At the HSE12s level, Y3PSe2 (#12) shows an atomic volume of 23.3 Å³/atom.
According to HSE06+D3, AgNCO (#11) has an atomic volume of 15.9 Å³/atom. In the lab, it shows a volume of 14.89 Å³/atom (diffraction).
According to r²SCAN, AlBP2 (P3m1) (+0.5% uniaxial strain along [1-100]) has an atomic volume of 16.0 Å³/atom.
According to AM05, pyrite-type magnesium peroxide has an atomic volume of 9.7 Å³/atom.
According to r²SCAN, InGaAl4As6 (#156) has an atomic volume of 23.7 Å³/atom.
According to r²SCAN, TaNb2Si3C6 (P3m1) has an atomic volume of 12.2 Å³/atom.
According to PET-OMAD-S (machine-learned potential), Au2Al2Se3Te (#5) (P = 4 GPa) has an atomic volume of 22.2 Å³/atom.
At the HSE level, Na2ScPS4 (#10) shows an atomic volume of 19.3 Å³/atom.
According to GGA-PBEsol, tetragonal tungsten(VI) oxide (#130) (+1% isotropic strain within the (001) plane) has an atomic volume of 13.8 Å³/atom. In experiments on unstrained WO3 (P4/ncc), the volume is 13.74 Å³/atom (diffraction).
At the PET-OMAD-S (machine-learned potential) level, TlSe-type KInS2 (#140) shows an atomic volume of 24.8 Å³/atom. In the lab, KInS2 (C2/c) shows a volume of 27.91 Å³/atom (diffraction).
According to PBEsol+D3, LaAu2ZnGe (I-4m2) has an atomic volume of 20.1 Å³/atom.
According to r²SCAN, MgIr2Sn2 (P-3m1) has an atomic volume of 18.8 Å³/atom.
At the r²SCAN level, In4GaPAs4 (#44) (uniaxial strain ε = -2.4% along [010]) shows an atomic volume of 26.4 Å³/atom.
At the HSE level, In3Al2P5 (#119) shows an atomic volume of 23.5 Å³/atom.
According to HSE, Ti2NbC2Si (P-6m2) has an atomic volume of 12.1 Å³/atom.
At the GGA-PBEsol level, ScPt2Ga (#194) shows an atomic volume of 16.8 Å³/atom.